tetragonal PbZrS (No. 129) (under biaxial strain of -1.5% in the (001) plane) was studied in GGA-PBE, where its total DOS at the Fermi energy equals 0.391 states/eV per atom and its average of the two in-plane principal stresses (tension taken as positive) equals -3.052 GPa.

hexagonal ScBe<sub>5</sub> (No. 191) (under biaxial strain of -1% in the (0001) plane) was studied in RPBE, where its calculated band gap equals 0.00 eV.

Within GGA-PBE, cubic Pt<sub>2</sub>CoFe (No. 225) (remark: not the ground state) is found to have a magnetization M of 1.43 μ_B/atom.

Within PBE+D3, cubic BiLiCs<sub>2</sub>Br<sub>6</sub> (No. 225) (uniaxially strained by +1% along [111]) (remark: doubtful) is found to have a conduction-band effective mass of 0.49 m0.

Within DFT-LDA, hexagonal GaB<sub>5</sub>N<sub>3</sub>Sb<sub>3</sub> (No. 187) is found to have a DOS within ~0.4 eV of E<sub>F</sub> of 0.232 states/eV per atom.

Within GGA-PBE, trigonal SnTiTe<sub>4</sub> (No. 156) (remark: doubtful: it includes the strain energy of another functional's geometry) is found to have an E<sub>f</sub> of -0.35 eV per atom.

Within PET-OMAD-S (machine-learned potential), CsPbClBr2 (P4/mmm) (-1.5% uniaxial strain along [100]) is found to have a ΔE vs. the undeformed cell of 1.493 meV per atom and an axial stress under uniaxial loading (tensile positive) of -0.841 GPa.

trigonal Al<sub>3</sub>Ga<sub>2</sub>ScN<sub>6</sub> (No. 156) was studied in r²SCAN, where its calculated smallest valence-to-conduction band gap at the same k-point equals 3.505 eV.

W was studied in GGA-PBE, where its volume per atom equals 16.1 Å^3/atom. Experimentally, it has a volume of 15.85 Å³/atom (298 K, diffraction).

Within GLLB-SC, Ga2SeS (P-6m2) is found to have a calculated smallest valence-to-conduction band gap at the same k-point of 2.139 eV.

intermetallic SmPdGa3 (I-4m2) was studied in MACE-MPA-0 (machine-learned potential), where its volume per atom equals 18.9 Å^3/atom.

Within MACE-MPA-0 (machine-learned potential), hexagonal GaIrTh (No. 189) is found to have an E<sub>f</sub> of -0.93 eV per atom.

monoclinic InSe (at 1.5 gigapascals) was studied in r2SCAN+rVV10 (remark: without LO-TO splitting), where its highest phonon wavenumber at q = 0 (without LO–TO splitting) equals 224 cm⁻¹. Experimentally, InSe (gamma (layered), R3m) at ambient pressure has a highest zone-centre phonon of 227 cm⁻¹ (Raman).

MoMnB4 (molybdenum manganese boride) (Pmmm) was studied in GGA-PBEsol, where its ρ<sub>calc</sub> equals 6.627 g/cc, its average distance from each atom to its closest neighbor equals 1.916 Å, its a-axis length equals 3.027 Å, its unit-cell edge length b equals 3.059 Å, its c-axis lattice parameter equals 5.254 Å and its avg. NN distance at the Mo site (12 neighbors) equals 2.342 Å.

trigonal MoW<sub>3</sub>S<sub>7</sub>Se (No. 156) was studied in SCAN (remark: doubtful: it includes the strain energy of another functional's geometry), where its E<sub>f</sub> equals -0.86 eV per atom.

B2 AgLi was studied in GGA-PBE, where its DOS within ~0.2 eV of E<sub>F</sub> equals 0.299 states/eV per atom, its Hill-averaged shear modulus G<sub>H</sub> equals 13.88 GPa, its Hill Young's modulus E<sub>H</sub> equals 37.62 GPa, its elastic constant C<sub>11</sub> equals 48.47 GPa, its elastic constant C<sub>12</sub> equals 40.90 GPa and its elastic constant C<sub>44</sub> equals 30.45 GPa.

Within GGA-PBE, orthorhombic WTiO<sub>5</sub> (No. 38) (+4.5% shear deformation between [100] and [010]) is found to have a DOS within ~0.2 eV of E<sub>F</sub> of 0.089 states/eV per atom.

Within rVV10, YPbPS (P4/mmm) (remark: doubtful: it includes the strain energy of another functional's geometry) is found to have an E<sub>f</sub> of -1.13 eV per atom.

Within GGA-PBEsol, rock-salt SnP (uniaxially strained by -4.5% along [001]) is found to have a DOS within ~0.2 eV of E<sub>F</sub> of 0.329 states/eV per atom and an axial stress under uniaxial loading (tensile positive) of -10.51 GPa.

monoclinic ordered Hf<sub>0.5</sub>Ti<sub>0.5</sub>S<sub>2</sub> (No. 10) was studied in GGA-PBE (remark: doubtful: the gap is so narrow that the bands may be crossed or inverted), where its calculated band gap equals 0.12 eV.

Within GGA-PBE, monoclinic Nb<sub>3</sub>Ga<sub>3</sub>N<sub>8</sub> (No. 6) (under biaxial strain of +1% in the (100) plane) is found to have a calculated smallest valence-to-conduction band gap at the same k-point of 2.042 eV.

monoclinic MnCa<sub>2</sub>GeO<sub>5</sub> (No. 8) was studied in r²SCAN, where its magnetization M equals 0.18 μ_B/atom.

Within SevenNet-l3i5 (machine-learned potential), HgCdO2 (R3m) is found to have a volume per atom of 17.9 Å^3/atom. Experimentally, HgCdO2 (C2/m) has a volume of 15.04 Å³/atom (diffraction).

Within r2SCAN+D4, CaI2 (Pnnm) (remark: without LO-TO splitting) is found to have a highest phonon wavenumber at q = 0 (without LO–TO splitting) of 194 cm⁻¹.